Calculated properties

Within PBEsol, CuGa2GeN4 (space group #187) is found to have a density of 6.324 g/cm3, a mean nearest-neighbour (NN) spacing of 1.911 Å, a length of lattice vector a of 3.239 Å, a c of 9.583 Å and a Ge-site bond length averaged over the 5 nearest neighbours of 1.972 Å.
Within PBEsol, HfSi4C5 (space group #82) is found to have a density of 5.161 g/cm3, a mean nearest-neighbour (NN) spacing of 1.915 Å, a length of lattice vector a of 7.067 Å, a c of 4.521 Å and a Hf-site bond length averaged over the 4 nearest neighbours of 2.138 Å.
Ga3N2P (space group P3m1) was studied in PBEsol, where its density equals 5.319 g/cm3, its mean nearest-neighbour (NN) spacing equals 2.029 Å, its length of lattice vector a equals 3.387 Å, its c equals 16.86 Å and its P-site bond length averaged over the 4 nearest neighbours equals 2.252 Å.
CdHgCl2Br2 (space group #11) (P21/m-ordered, unlike-pair fraction 67%) was studied in PBE+D3(BJ), where its density equals 5.425 g/cm3, its mean nearest-neighbour (NN) spacing equals 2.711 Å, its length of lattice vector a equals 6.857 Å, its b lattice parameter equals 3.963 Å, its c equals 12.41 Å and its interaxial angle β in the conventional cell equals 99.41 °.
CdZnTe2 (space group #160) was studied in PBEsol, where its density equals 5.846 g/cm3, its mean nearest-neighbour (NN) spacing equals 2.670 Å, its length of lattice vector a equals 4.421 Å, its c equals 21.80 Å and its Te-site bond length averaged over the 4 nearest neighbours equals 2.715 Å.
Within PBE, ErS (space group #225) (+2.4% strain applied along the [001] axis) (remark: not the ground state) is found to have a density of 7.502 g/cm3, a mean nearest-neighbour (NN) spacing of 2.781 Å, a shortest S nearest-neighbour distance of 2.781 Å, a maximum first-shell bond length around sulfur of 2.852 Å and a strain averaged over the two transverse directions of -0.139 %. Experiment gives unstrained ErS (Fm-3m) a density of 8.38 g/cm³.
W2ReS6O3 (space group #65) was studied in PBEsol, where its density equals 4.929 g/cm3, its mean nearest-neighbour (NN) spacing equals 2.106 Å, its length of lattice vector a equals 9.087 Å, its b lattice parameter equals 15.63 Å, its c equals 3.768 Å and its Re-site bond length averaged over the 2 nearest neighbours equals 1.884 Å.
Within PBEsol, As4N3F3 (space group C2/m) is found to have a density of 5.146 g/cm3, a mean nearest-neighbour (NN) spacing of 2.035 Å, a b lattice parameter of 3.174 Å, a c of 8.557 Å, an interaxial angle β in the conventional cell of 130.4 ° and a mean radius of the first coordination shell around the arsenic site of 2.091 Å.
BaZrTe3 (space group P63/mmc) was studied in PBE, where its density equals 5.780 g/cm3, its mean nearest-neighbour (NN) spacing equals 3.109 Å, its length of lattice vector a equals 7.809 Å, its c equals 6.652 Å and its Te-site bond length averaged over the 2 nearest neighbours equals 2.910 Å.
Within PBE+D3(BJ), ScAlO3 (space group #160) is found to have a density of 3.569 g/cm3, a mean nearest-neighbour (NN) spacing of 1.977 Å, a length of lattice vector a of 3.243 Å, a c of 18.38 Å and a Sc-site bond length averaged over the 4 nearest neighbours of 1.934 Å. In the lab, ScAlO3 (perovskite, Pnma) shows a density of 4.28 g/cm³.
rock-salt SnAs (space group Fm-3m) was studied in PBEsol, where its density equals 6.887 g/cm3, its mean nearest-neighbour (NN) spacing equals 2.858 Å, its length of lattice vector a equals 5.716 Å and its As-site bond length averaged over the 6 nearest neighbours equals 2.858 Å. Experiment gives it a = 5.692 Å (cubic).
MgTe (space group #225) (3 GPa) was studied in PBE, where its density equals 5.010 g/cm3, its mean nearest-neighbour (NN) spacing equals 2.931 Å and its shortest Mg nearest-neighbor distance equals 2.931 Å. Measurements on MgTe (phase not stated) at ambient pressure find a density of 3.86 g/cm³.
B2 CsI was studied in PBEsol, where its density equals 4.716 g/cm3, its mean nearest-neighbour (NN) spacing equals 3.902 Å, its length of lattice vector a equals 4.506 Å and its I-site bond length averaged over the 8 nearest neighbours equals 3.902 Å. Experimentally, it has a density of 4.525 g/cm³ (single crystal, 298 K) and a = 4.567 Å (CsCl type, powder, 300 K, X-ray diffraction).
Within PBEsol, ReP2 (space group #194) is found to have a density of 8.916 g/cm3, a mean nearest-neighbour (NN) spacing of 2.408 Å, a length of lattice vector a of 3.762 Å, a c of 7.541 Å and a P-site bond length averaged over the 3 nearest neighbours of 2.442 Å. In the lab, ReP2 (phase not stated) shows a density of 8.33 g/cm³.
LaNi2PbSi (space group #107) was studied in PBE, where its density equals 8.370 g/cm3, its mean nearest-neighbour (NN) spacing equals 2.536 Å, its length of lattice vector a equals 4.299 Å, its c equals 10.55 Å and its Pb-site bond length averaged over the 5 nearest neighbours equals 2.688 Å.
Within PBEsol, cubic K3Bi (space group Fm-3m) is found to have a density of 3.465 g/cm3, a mean nearest-neighbour (NN) spacing of 3.703 Å, a length of lattice vector a of 8.552 Å and a K-site bond length averaged over the 8 nearest neighbours of 3.703 Å. As measured, it has a = 8.805 Å (powder X-ray diffraction). As measured, K3Bi (P63/mmc) has a density of 2.98 g/cm³.
Within PBE, MgPbO3 (space group #161) is found to have a density of 7.395 g/cm3, a mean nearest-neighbour (NN) spacing of 2.098 Å, a length of lattice vector a of 5.465 Å, a c of 14.56 Å and a Pb-site bond length averaged over the 6 nearest neighbours of 2.235 Å.
KAgO (space group #139) was studied in r2SCAN, where its density equals 4.100 g/cm3, its mean nearest-neighbour (NN) spacing equals 2.261 Å, its length of lattice vector a equals 9.843 Å, its c equals 5.450 Å and its K-site bond length averaged over the 4 nearest neighbours equals 2.708 Å. Measurements on it find a = 9.925, c = 5.458 Å. Measurements on KAgO (tetragonal, I-4) find a density of 4.04 g/cm³ (X-ray density).
Within PBEsol, hcp Nb (space group #194) is found to have a density of 8.573 g/cm3, a mean nearest-neighbour (NN) spacing of 2.833 Å, a length of lattice vector a of 2.833 Å, a c of 5.177 Å and a Nb-site bond length averaged over the 12 nearest neighbours of 2.948 Å. Measurements on Nb (bcc, Im-3m) find a density of 8.58 g/cm³.
YGe2SbTe5 (space group #156) was studied in rVV10, where its density equals 5.787 g/cm3, its mean nearest-neighbour (NN) spacing equals 3.016 Å, its length of lattice vector a equals 4.348 Å, its c equals 17.42 Å and its Y-site bond length averaged over the 6 nearest neighbours equals 3.103 Å.
CoSi (space group #59) was studied in r2SCAN, where its density equals 6.598 g/cm3, its mean nearest-neighbour (NN) spacing equals 2.332 Å, its length of lattice vector a equals 2.756 Å, its b lattice parameter equals 3.342 Å, its c equals 4.756 Å and its Co-site bond length averaged over the 6 nearest neighbours equals 2.347 Å. Measurements on CoSi (P213) find a density of 6.58 g/cm³.
HgAl5 (space group #187) was studied in r2SCAN, where its density equals 5.270 g/cm3, its mean nearest-neighbour (NN) spacing equals 2.847 Å, its length of lattice vector a equals 2.873 Å, its c equals 14.79 Å and its Al-site bond length averaged over the 12 nearest neighbours equals 2.897 Å.
Sb6TeSe5 (space group #156) was studied in PBE+D3(BJ), where its density equals 6.316 g/cm3, its mean nearest-neighbour (NN) spacing equals 2.884 Å, its length of lattice vector a equals 4.122 Å, its c equals 22.39 Å and its mean radius of the first coordination shell around the antimony site equals 2.951 Å.
Within PBE+D3(BJ), Re2Se3Te (space group #156) is found to have a density of 9.983 g/cm3, a mean nearest-neighbour (NN) spacing of 2.548 Å, a length of lattice vector a of 3.318 Å, a c of 12.85 Å and a Re-site bond length averaged over the 6 nearest neighbours of 2.571 Å.